| Crystal | Symmetry | Functional | Volume [Å³ per atom] | experimental value |
|---|---|---|---|---|
| CoRh2Ir | Pmmm, no. 47 | r2SCAN | 13.3 | - |
| CaTiIr2Al | I-4m2, no. 119 | r2SCAN | 18.6 | - |
| tin monosulfide (SnS) | P4/m, no. 83 | r2SCAN+rVV10 | 29.3 | SnS (Pnma): volume = 24.31 Å³/atom (diffraction) |
| RbNaAg2Cl4 | I222, no. 23 | r2SCAN+rVV10 | 26.2 | - |
| Cs3(NH3)4H3 | I-43d | r2SCAN | 12.8 | - |
| Ca3In2Ga4 | C2/m, no. 12 | r2SCAN | 23.8 | - |
| Ga2SbSe4 | P4/nnc, no. 126 | r2SCAN+rVV10 | 26.3 | - |
| ScNbIr2Sb2 | Pmn21 | r2SCAN | 20.3 | - |
| C14H36Cd2Cl8N6 | P-1, no. 2 | r2SCAN+rVV10 | 10.7 | - |
| K2Ag2PuS4 | C2/m, no. 12 | r2SCAN | 24.3 | - |
| MgPd5Cu4 | P4/mmm, no. 123 | r2SCAN | 13.6 | - |
| MnRhSi | P-62m, no. 189 | r2SCAN | 13.8 | - |